Calculations on Ga<sub>3</sub>In<sub>2</sub>BSb<sub>6</sub> in Pmm2 with DFT-r2SCAN (remark: metallic, and in good metals electrons carry most of the heat; the lattice part leaves out scattering by electrons, so may be too high) yield a min. optical phonon freq. at Γ (imag. as negative) of 32.75 cm^-1, an average lattice thermal conductivity at 300 K of 8.592 W/mK and a mean κ<sub>lat</sub> of the monoisotopic crystal at T = 300 K of 8.707 W/mK. With DFT (LDA), we obtain for cubic Na<sub>3</sub>Sb in Fm-3m (-0.5% axial strain in the [001] direction) a cell volume per atom of 24.4 Å3/atom. As measured, unstrained Na3Sb (P63/mmc) has a volume of 29.48 Å³/atom (diffraction).